Computed values

K$_{3}$Ta$_{2}$BiO$_{9}$ in P$\bar{3}$m1 by DFT-PBEsol → bulk modulus K 168 GPa
ordered KZnAs$_{0.5}$Sb$_{0.5}$ in P$\bar{6}$m2 by GAM → bulk modulus K 22 GPa
GaAlBP3 in P3m1 by MACE-MPA-0 (machine-learned potential) → bulk modulus K 89 GPa
CrB-type tantalum monoboride by DFT-r2SCAN → bulk modulus K 300 GPa [measured: bulk modulus 302 GPa (compression measurement)]
NbTi$_{3}$N$_{4}$ in Pmmm by DFT-PBEsol → bulk modulus K 309 GPa
Ca$_{2}$Ag in I4/mmm by PET-OMAD-S (machine-learned potential) → bulk modulus K 28 GPa
YScZn$_{2}$ in P4/mmm by DFT-HSE06 → bulk modulus K 69 GPa
ZrSn2S3Se3 in P3m1 by rVV10 → bulk modulus K 36 GPa
Sc$_{5}$Rh in C2/m by PET-MAD-S 1.6 (machine-learned potential) → bulk modulus K 64 GPa
Mn3Ni2 in Immm by PET-OMat-S (machine-learned potential) → bulk modulus K 160 GPa
AgLa$_{2}$Zn$_{3}$Al$_{4}$ in P$\bar{4}$m2 by PET-MAD-S 1.6 (machine-learned potential) → bulk modulus K 76 GPa
ScIn3Ga2N6 in P3m1 by DFT-PBEsol → bulk modulus K 150 GPa
AuInGa$_{2}$ in P4/mmm by DFT-PBEsol → bulk modulus K 64 GPa
PCl$_{3}$ (phosphorus trichloride) in P6$_{3}$ by PET-MAD-S 1.6+D3(BJ) (machine-learned potential) → bulk modulus K 7 GPa
Mn$_{2}$W in C2/m by DFT-PBEsol → bulk modulus K 255 GPa
Sc$_{4}$AuAg$_{3}$ in P4/mmm by DFT-PBEsol → bulk modulus K 98 GPa
Na$_{2}$MoO$_{2}$S$_{2}$ in C2/c by SevenNet-l3i5 (machine-learned potential) → bulk modulus K 20 GPa
Zr$_{3}$TaV$_{4}$Ge$_{4}$ in I4mm by DFT-HSE06 → bulk modulus K 175 GPa
CdAs$_{2}$ (cadmium diarsenide) in I4$_{1}$22 by DFT-PBEsol → bulk modulus K 45 GPa
YRuIrGa$_{2}$ in I$\bar{4}$m2 by DFT-HSE06 → bulk modulus K 135 GPa
Tl$_{2}$FBr in R$\bar{3}$m by SG4 → bulk modulus K 27 GPa
ordered Eu$_{5}$Mg$_{0.5}$Cd$_{0.5}$ in I4/mmm by MACE-MPA-0 (machine-learned potential) → bulk modulus K 15 GPa
MgTiIrGa in F$\bar{4}$3m by DFT-PBEsol → bulk modulus K 162 GPa
TiMoAl in P6$_{3}$/mmc by DFT-PBEsol → bulk modulus K 171 GPa